Calculated properties

compound	symmetry	case	lab value	method	remark	result
CaPdTe	F-43m, No. 216	-	-	PBEsol	-	cell volume per atom 23.7 Å3/atom
rock-salt titanium monocarbide	-	ε_[001] = -0.75%, uniaxial	unstrained TiC (Fm-3m): volume 10.13 Å³/atom (diffraction)	r²SCAN+rVV10	-	cell volume per atom 10.0 Å3/atom
Ti2Pt	C2/m	-	-	PBEsol	-	DOS within ~0.4 eV of E_F 0.730 states/eV per atom
Ag₂CuTaTe₄	P-42m, No. 111	under 6 GPa pressure	-	r²SCAN	-	lowest q = 0 optical phonon frequency ν_opt (minus sign if imaginary) 32.91 cm⁻¹; mean electronic dielectric constant ε_∞ 9.175; directionally averaged long-wavelength refractive index 3.029
CsRb₂Na₃As₂	R-3m, No. 166	-	-	revTPSS	-	cell volume per atom 38.7 Å3/atom
β-NiMn	-	-	-	mBEEF	-	DOS within ~0.2 eV of E_F 0.439 states/eV per atom; mean magnitude of the group velocity on the Fermi surface 5.166 10⁵ m/s; spin polarisation in the vicinity of the Fermi level -31.31 %; max. atomic spin moment m_s 3.866 μB
AlGa₃P₃As	R3m, No. 160	-	-	r²SCAN	without LO-TO splitting	highest optical phonon frequency at Γ 446 cm⁻¹
Ca₂CdSO₆	R-3, No. 148	-	-	r²SCAN	-	static dielectric constant 16.3
Pb3Si4	R-3m	-	-	PBEsol	-	cell volume per atom 28.0 Å3/atom
cinnabar-phase cadmium telluride	-	ε_[1-100] = -0.5%, uniaxial	unstrained CdTe (F-43m): volume 34.01 Å³/atom (diffraction)	PET-MAD-S 1.6+D3(BJ) (machine-learned potential)	-	cell volume per atom 30.6 Å3/atom
NaPSSe2	Immm	-	-	PBEsol	-	cell volume per atom 25.8 Å3/atom
stannite Cu₂HgGeS₄	I-42m, No. 121	ε_[110] = -1.5%, uniaxial	unstrained Cu2HgGeS4 (high-temperature orthorhombic, Pmn21): band gap 1.6 eV	PBE0	-	computed energy band gap 1.91 eV
YAlAs₂	P3m1, No. 156	-	-	HSE06@PBE	-	computed energy band gap 1.52 eV
Ca₂PtAuP₂	P-6m2, No. 187	-	-	optPBE-vdW	without LO-TO splitting	highest optical phonon frequency at Γ 283 cm⁻¹
ScInN₂	P4/nmm, No. 129	-	-	r²SCAN	-	electron effective mass m* 0.35 m_0
InGa	P4/mmm, No. 123	-	-	SCAN	-	DOS within ~0.2 eV of E_F 0.387 states/eV per atom
AuAlS₂	P3m1, No. 156	-	-	LDA	-	hole eff. mass (directional harmonic avg.) 0.498 m_0
Zr₂Sn₂PtS₁₀	P-3m1, No. 164	under 1.5 GPa pressure	-	rVV10	-	computed energy band gap 0.43 eV
ScRuNiZn	Pmmm, No. 47	-	-	r²SCAN	-	DOS within ~0.2 eV of E_F 0.453 states/eV per atom; mean magnitude of the group velocity on the Fermi surface 4.512 10⁵ m/s; Drude plasma energy ħω_p averaged over directions 4.525 eV; directionally averaged resistivity–mean free path product 12.57 10⁻¹⁶ Ω m²
lanthanum sulfide chloride	Pnma, No. 62	-	-	PBEsol	-	static dielectric constant 19.9
NaLiRaSnSe4	I-4	+1.2% uniaxial strain along [001]	-	PET-MAD-S 1.6 (machine-learned potential)	-	cell volume per atom 30.1 Å3/atom
Lu₂Zr₂Ag	I4/mmm, No. 139	-	-	SevenNet-0 (machine-learned potential)	doubtful: it relaxed to a cell whose proportions differ from the given one's by over 8%	lowest q = 0 optical phonon frequency ν_opt (minus sign if imaginary) 49.45 cm⁻¹
FeB-type zirconium monogermanide	-	-	-	PET-MAD-S 1.6 (machine-learned potential)	-	cell volume per atom 18.9 Å3/atom
ScI3	R-3	+3% biaxial strain in the (0001) plane	-	HSE06+D3	without LO-TO splitting	highest optical phonon frequency at Γ 250 cm⁻¹
NaAg2BiBr6	R3	-	-	LDA	doubtful	hole eff. mass (directional harmonic avg.) 0.957 m_0
W₂STeSe₂	Cm, No. 8	-	-	r²SCAN	-	hole eff. mass (directional harmonic avg.) 0.899 m_0
Hf2ZrTi3Nb3Pd3	Cmm2	-	-	optPBE-vdW	-	enthalpy of formation -0.34 eV per atom
Sn₂SeTe	Pmm2, No. 25	lattice parameters set to Pb₂SeTe values	-	r²SCAN	-	average nearest-neighbor distance 2.956 Å; average of the 6 shortest interatomic distances from the Sn site 3.215 Å
Zn₂HfO₄	Imma, No. 74	-	-	SevenNet-l3i5+D3(BJ) (machine-learned potential)	-	enthalpy of formation -2.30 eV per atom
HfSe₂BrCl	P1, No. 1	-	-	HSE06+D3(BJ)	-	hole eff. mass (directional harmonic avg.) 1.552 m_0; maximum zone-centre vibrational frequency of the computational cell 329.4 cm⁻¹; mixing enthalpy with respect to P-1 HfSe₂Cl₂ and P-1 HfSe₂Br₂ 5.046 meV atom⁻¹
GeSi5N8	F-43m	at 4 GPa	-	evGW0@r²SCAN	-	computed energy band gap 5.22 eV
LaAu₂In₂	I4/mmm, No. 139	-	-	optB86b-vdW	doubtful: it includes the strain energy of another functional's geometry	enthalpy of formation -0.59 eV per atom